DFT results

CsCl-type NiAl, -2% isotropic strain within the (110) plane / DFT (PBEsol) / mean atomic volume 11.4 Å^3/atom; vs measured: unstrained NiAl (Pm-3m): volume = 11.96 Å³/atom (diffraction)
rhombohedral LaOF (R3̄m) / PET-OMat-S (machine-learned potential) / mean atomic volume 16.1 Å^3/atom; vs measured: volume = 15.96 Å³/atom (diffraction)
LuTaO4 (P-4m2) / MACE-MPA-0+D3(BJ) (machine-learned potential) / mean atomic volume 10.9 Å^3/atom; vs measured: LuTaO4 (P2/c): volume = 11.92 Å³/atom (diffraction)
Ti₂Si₃C₅ (P3m1) / DFT (r2SCAN) / mean atomic volume 11.4 Å^3/atom